First-principles data

Ag2CuAsSe4 (space group I-4) by GW (G0W0@HSE06) => calculated bandgap energy 0.62 eV
tetragonal Ag2CdGeS4 (space group I-42m) by GW (G0W0@r2SCAN) => calculated bandgap energy 1.89 eV [experimental value: Ag2CdGeS4 (orthorhombic): band gap = 2.32 eV]
cubic SrAlF6 (space group Fm-3m) by HSE06 => calculated bandgap energy 0.88 eV
La3GaO6 (space group Cmc21) by GW (G0W0@r2SCAN) => calculated bandgap energy 5.89 eV
perovskite HoCoO3, after r2SCAN+U structural relaxation by G0W0@r2SCAN (remark: 4f levels left out) => calculated bandgap energy 1.78 eV
tetragonal BaCuSF (space group P4/nmm), geometry optimized with r2SCAN by G0W0@HSE06 => calculated bandgap energy 3.55 eV [experimental value: band gap = 3.2 eV (P4/nmm, 298 K, bulk, undoped)]
K3Cu2CoF9 (space group P4/mmm) by HSE06 => calculated bandgap energy 2.16 eV
monoclinic Cs8Br3Cl4 (space group C2/m) by HSE06 => calculated bandgap energy 0.60 eV
orthorhombic CoAsS (space group Pca2_1) by GW (G0W0@r2SCAN) => calculated bandgap energy 1.35 eV [experimental value: band gap = 0.6 eV (cobaltite, 298 K)]
tetragonal ordered FeSe0.5S0.5 (space group P4mm) by HSE06 => calculated bandgap energy 1.98 eV
CsUO3Cl (space group P21/m) by GW (G0W0@r2SCAN) => calculated bandgap energy 4.06 eV
monoclinic SrCa2Al2 (space group C2/m) by r²SCAN => calculated bandgap energy 0.00 eV
wurtzite-stannite Cu2CdGeS4 (space group Pmn21), on the r2SCAN structure by G0W0@r2SCAN, plus r2SCAN's shift by spin-orbit coupling => calculated bandgap energy 1.63 eV [experimental value: band gap = 2.04 eV (powder, external quantum efficiency edge)]
monoclinic La3Fe2O10 (space group C2/m) by HSE06 => calculated bandgap energy 0.43 eV
rhombohedral Rb4LiCe3S8 (space group R-3m) by HSE06 => calculated bandgap energy 1.14 eV
monoclinic Na2AmS3 (space group C2/m) by HSE06 => calculated bandgap energy 0.42 eV
triclinic Y3CuO6 (space group P-1) by GW (G0W0@r2SCAN) => calculated bandgap energy 2.47 eV
orthorhombic Ba3Sr2Pt (space group Immm) by r²SCAN => calculated bandgap energy 0.00 eV
cubic Cu6InO8 (space group Fm-3m) by HSE06 => calculated bandgap energy 0.71 eV
triclinic BiCuS (space group P1) by GW (G0W0@HSE06) => calculated bandgap energy 0.18 eV
monoclinic Na3Mn2TiS6 (space group C2/m) by HSE06 => calculated bandgap energy 0.10 eV
half-Heusler DyNiSb, geometry optimized with r2SCAN by G0W0@PBE (remark: 4f levels left out) => calculated bandgap energy 0.42 eV [experimental value: band gap = 0.13 eV (quoted experiment)]
BaCuSeF (space group P4/nmm), on the r2SCAN structure by G0W0@HSE06 => calculated bandgap energy 3.29 eV [experimental value: band gap = 3.0 eV (P4/nmm, 298 K, bulk, undoped)]
chalcopyrite CuAlS2, geometry optimized with r2SCAN by G0W0@r2SCAN => calculated bandgap energy 3.32 eV [experimental value: band gap = 3.5 eV (chalcopyrite)]